First-principles data

formula, space group, system, theory, remark, result, observed
zinc-blende GaAs, F-43m, -, DFT (PBE), -, bulk modulus 61 GPa, "bulk modulus = 75.4 GPa (single crystal, 298 K, from single-crystal elastic constants)"
rhombohedral GaAl3O6, "R-3, rhombohedral", "R-3-ordered, unlike-pair fraction 50%", PW91, doubtful: it includes the strain energy of another functional's geometry, energy relative to the R3 order 3.035 meV/atom, -
K2TaNbO6, Fm-3m, -, DFT (PBE), -, volume 13.0 Å³/atom, -
trigonal Ga3AlAs4, "P3m1, trigonal", "ε = +3.6% along [0001], all other strain components zero", r2SCAN meta-GGA, without LO-TO splitting, highest zone-center phonon frequency 348 cm-1, -
orthorhombic BAlAsSb, "Pmm2, orthorhombic", uniaxial strain ∥ [010]: +0.5%, PET-OMAD-S (machine-learned potential), -, volume 20.4 Å³/atom, -
HfZrTiN3, P3m1, -1.6% biaxial strain in the (0001) plane, r2SCAN meta-GGA, -, "density of states within about 0.4 eV of the Fermi level 0.335 states/eV per atom; energy relative to the unstrained cell 9.750 meV/atom; mean in-plane stress, positive in tension -8.684 GPa", -
rhombohedral Al2O3 (aluminum(III) oxide), "R-3, rhombohedral", uniaxial strain ∥ [0001]: +2%, DFT-LDA, -, computed band gap 5.68 eV, unstrained Al2O3 (R-3c): band gap = 9.6 eV (XPS valence edge plus core-level electron energy loss onset)
cubic NiIn2, "Fm-3m, cubic", -, r2SCAN meta-GGA, without LO-TO splitting, highest zone-center phonon frequency 179 cm-1, -
fcc aluminium, -, -, DFT (PBE), -, density of states within about 0.2 eV of the Fermi level 0.388 states/eV per atom; mean Fermi velocity 14.99 10⁵ m/s; shear modulus (Hill average) 32.36 GPa; Young's modulus (Hill average) 85.35 GPa; elastic constant C11 115.2 GPa; elastic constant C12 60.05 GPa, "shear modulus = 26 GPa (typical value), Young's modulus = 70 GPa (bulk), C11 = 106.75 GPa (single crystal, 298 K), C12 = 61.3 GPa (fcc)"
tetragonal PbCaSn2O6, "P4/mmm, tetragonal", -, DFT-LDA, -, mean electron effective mass 0.24 m_e, -
rhombohedral LuAl3O6, "R3, rhombohedral", -, DFT (PBEsol), doubtful, hole mass (harmonic mean over directions) 2.332 m_e, -
manganese metatitanate-II, -, +3% biaxial strain parallel to (0001), mBJ, -, net magnetic moment 0.00 μB/atom, -
rhombohedral Zr3TeSe3S2, "R3, rhombohedral", -, PET-OMAD-S (machine-learned potential), -, shear modulus (Hill average) 20.36 GPa; Young's modulus (Hill average) 48.50 GPa; elastic constant C11 96.33 GPa; elastic constant C12 19.72 GPa; elastic constant C13 6.00 GPa; elastic constant C33 26.89 GPa, -
monoclinic Cu2ScAlO4, "C2/m, monoclinic", uniaxial strain ∥ [010]: -0.5%, r2SCAN meta-GGA, -, mean electron effective mass 0.68 m_e, -
rhombohedral Zn2SSe, "R3m, rhombohedral", -, DFT (PBEsol), -, energy relative to the P3m1 structure -3.22 meV/atom, -
monoclinic Fe2Ni, "C2/m, monoclinic", "biaxially strained by +1% in the (001) plane, cell otherwise fixed", MEAM (force field), -, "energy relative to the unstrained cell 2.647 meV/atom; mean in-plane stress, positive in tension 3.553 GPa", -
PdNi3Ti2Si2, Pmm2, -, PET-OMat-S (machine-learned potential), -, formation energy -0.60 eV/atom, -
monoclinic Cr2HfTiN4, "P2/m, monoclinic", "[100], [010] shear strain component = +3.6%", DFT (PBEsol), doubtful, net magnetic moment 0.52 μB/atom, -
tetragonal SnPbSi2Ge4, "I-4, tetragonal", -, r2SCAN meta-GGA, -, computed smallest direct gap 0.271 eV, -
Co7GeSi, P3m1, at 6 GPa, DFT (PBE), -, volume 10.8 Å³/atom, -
Be2C, Fm-3m, "+2.4% biaxial strain in the (110) plane, other dimensions held", DFT (PBEsol), -, "energy relative to the unstrained cell 12.70 meV/atom; mean in-plane stress, positive in tension 12.05 GPa", -
Ca2ZnN2, I4/mmm, +2.4% uniaxial strain along [110], r2SCAN meta-GGA, without LO-TO splitting, highest zone-center phonon frequency 693 cm-1, -
hexagonal TaGe2 (tantalum digermanide), "P6_222, hexagonal", uniaxial strain ∥ [0001]: -0.5%, SevenNet-0 (machine-learned potential), -, "energy relative to the unstrained cell 0.276 meV/atom; uniaxial stress, positive in tension -1.041 GPa", -
monoclinic CoCl2 (cobaltous chloride), "C2/m, monoclinic", -, LDA+U, not the ground state, net magnetic moment 0.00 μB/atom, -